Computed values

Within revPBE+D3(BJ), ordered AlAs0.75P0.25 in P-43m is found to have an average high-frequency dielectric constant of 8.791, a directionally averaged long-wavelength refractive index of 2.965 and a birefringence (ne − no) of 0.000. Within PET-OMat-S+D3(BJ) (machine-learned potential), a neutral C interstitial in laitakarite (Bi4Se3) in R-3m (28-atom cell, Se-rich) is found to have a defect formation energy of 3.76 eV. a barium zinc fluoride(010) slab in Cmc21 (7.3 Å thick film) was studied in SevenNet-0 (machine-learned potential), where its surface energy equals 0.28 J m-2. A 2D form of ordered W0.5Mo0.5O3 in Pm (2L) was studied in GGA-PBE (remark: doubtful), where its EA equals 7.09 eV. A 2D form of SiH in P-3m1 (3L) was studied in PBE0@PBE (remark: doubtful: differences from other cells or methods may come from unequal k-meshes, smearings or other settings), where its calculated VBM–CBM gap equals 3.50 eV. Within GGA-PBEsol, a NiSbSe(001) slab in P213 (12.1 Å thick film) is found to have an average nearest-neighbor distance of 2.433 Å, a vertical distance between the film's topmost and bottommost nuclei of 10.62 Å and a minimum interatomic distance of 2.379 Å. Within r2SCAN+rVV10, a 2D form of SnPb5O6 in Pm (2L) (remark: doubtful) is found to have an EA of 1.96 eV. an ordered InP0.6As0.4(010) slab in Cm (4.3 Å thick film) was studied in GGA-PBE, where its EA equals 3.57 eV. α-aluminum arsenate was studied in HSEsol, where its calculated VBM–CBM gap equals 5.78 eV. Within GGA-PBE, a 2D form of CdI2-type platinum diselenide (2L) is found to have an IP of 4.80 eV. ordered Hg0.25Zn0.75Se in Cm was studied in r2SCAN meta-GGA, where its volume per atom equals 24.4 Å³/atom. Within r2SCAN meta-GGA, KTlO in C2/m is found to have a cell length a of 12.98 Å, a lattice parameter b of 3.622 Å, a c-axis lattice parameter of 6.254 Å, a D_calc of 6.123 g/cm³, an average nearest-neighbor distance of 2.448 Å and a mean K–neighbor distance (3 nearest neighbors) of 2.685 Å. Experimentally, it has a = 12.91, b = 3.625, c = 6.283 Å (on the paper's own axes).